DFT results

Within rigid-ion Morse (force field), cubic Sr$_3$ZnO$_4$ [Pm$\bar{3}$m, no. 221] (remark: without LO-TO splitting) is found to have a highest zone-center phonon frequency of 485 cm⁻¹. V4GaAlB4 [Cmmm] was studied in MACE-MPA-0 (machine-learned potential) (remark: without LO-TO splitting), where its highest zone-center phonon frequency equals 872 cm⁻¹. Within PET-OMat-S (machine-learned potential), rhombohedral ordered PbTe$_{0.5}$S$_{0.5}$ [R$\bar{3}$m, no. 166] (+1.5% (0001) biaxial strain) (remark: without LO-TO splitting) is found to have a highest zone-center phonon frequency of 147 cm⁻¹. Within MACE-MPA-0 (machine-learned potential), Ba2CaHf3O9 [Cmmm] (remark: without LO-TO splitting) is found to have a highest zone-center phonon frequency of 791 cm⁻¹. trigonal LaBiAl$_2$O$_6$ [P$\bar{3}$m1, no. 164] was studied in MACE-MPA-0+D3(BJ) (machine-learned potential) (remark: without LO-TO splitting), where its highest zone-center phonon frequency equals 821 cm⁻¹. 1T-SnSe$_2$ [P$\bar{3}$m1, no. 164] (-1.5% biaxial strain parallel to (0001), zero out-of-plane strain) was studied in MACE-MPA-0+D3(BJ) (machine-learned potential) (remark: without LO-TO splitting), where its highest zone-center phonon frequency equals 219 cm⁻¹. hexagonal WRh [P$\bar{6}$m2, no. 187] was studied in SevenNet-0 (machine-learned potential) (remark: without LO-TO splitting), where its highest zone-center phonon frequency equals 199 cm⁻¹. WMoS4 [P-6m2] (+1% uniaxial strain along [0001]) was studied in PET-OMAD-S+D3(BJ) (machine-learned potential) (remark: without LO-TO splitting), where its highest zone-center phonon frequency equals 468 cm⁻¹. trigonal Al$_3$PAs$_2$ [P3m1, no. 156] was studied in PBE+D3(BJ) (remark: without LO-TO splitting), where its highest zone-center phonon frequency equals 435 cm⁻¹. cubic ErCd [Pm$\bar{3}$m, no. 221] was studied in MACE-MPA-0 (machine-learned potential) (remark: without LO-TO splitting), where its highest zone-center phonon frequency equals 95 cm⁻¹. TiTaW2Mo4 [P4/mmm] was studied in PET-OMAD-S (machine-learned potential) (remark: without LO-TO splitting), where its highest zone-center phonon frequency equals 278 cm⁻¹. Janus SnSSe (+1.2% strain applied along the [11$\bar{2}$0] axis) was studied in PBE+D3(BJ) (remark: without LO-TO splitting), where its highest zone-center phonon frequency equals 303 cm⁻¹. rhombohedral Hf$_2$Ta$_3$N$_5$ [R$\bar{3}$m, no. 166] was studied in MACE-MPA-0 (machine-learned potential) (remark: without LO-TO splitting), where its highest zone-center phonon frequency equals 486 cm⁻¹. Within SevenNet-0 (machine-learned potential), Ba2RuSnO6 [P4/mmm] (remark: not the ground state; without LO-TO splitting) is found to have a highest zone-center phonon frequency of 620 cm⁻¹. SnGeS2 [Cm] was studied in DFT-PBE (remark: without LO-TO splitting), where its highest zone-center phonon frequency equals 237 cm⁻¹. Within SevenNet-l3i5+D3(BJ) (machine-learned potential), LiNbO3-type LiTaO$_3$ (+2.4% biaxial strain parallel to (0001), zero out-of-plane strain) (remark: without LO-TO splitting) is found to have a highest zone-center phonon frequency of 890 cm⁻¹. romarchite (SnO) (+1% (001) biaxial strain) was studied in optB88-vdW (remark: doubtful: the pseudopotential, basis or grid may have caused an error; without LO-TO splitting), where its highest zone-center phonon frequency equals 539 cm⁻¹. trigonal Si$_3$Ge$_2$Sn [P3m1, no. 156] (+2.4% (0001) biaxial strain) was studied in PET-OMat-S (machine-learned potential) (remark: without LO-TO splitting), where its highest zone-center phonon frequency equals 403 cm⁻¹. Measurements on HfO2 (P21/c) find a highest zone-centre phonon of 773 cm⁻¹ (Raman scattering). Within DFT-PBEsol, HfO2 [P42/nmc] (remark: without LO-TO splitting) is found to have a highest zone-center phonon frequency of 666 cm⁻¹. Within DFT (LDA), monoclinic ordered Sn$_{0.5}$Ge$_{0.5}$Bi$_2$S$_4$ [C2/m, no. 12] (remark: without LO-TO splitting) is found to have a highest zone-center phonon frequency of 266 cm⁻¹. Within CHGNet 0.3.0 (machine-learned potential), HgZnSSe [R3m] (+3% biaxial strain in the (0001) plane) (remark: without LO-TO splitting) is found to have a highest zone-center phonon frequency of 201 cm⁻¹. Cd2ZnTe3 [Cm] was studied in PET-MAD-S 1.6 (machine-learned potential) (remark: without LO-TO splitting), where its highest zone-center phonon frequency equals 172 cm⁻¹. tetragonal Pb$_4$Ga [I4/mmm, no. 139] was studied in PET-MAD-S 1.6 (machine-learned potential) (remark: without LO-TO splitting), where its highest zone-center phonon frequency equals 108 cm⁻¹. Within PET-OMat-S (machine-learned potential), monoclinic Ge$_3$S$_2$Se [P2/m, no. 10] (remark: without LO-TO splitting) is found to have a highest zone-center phonon frequency of 221 cm⁻¹.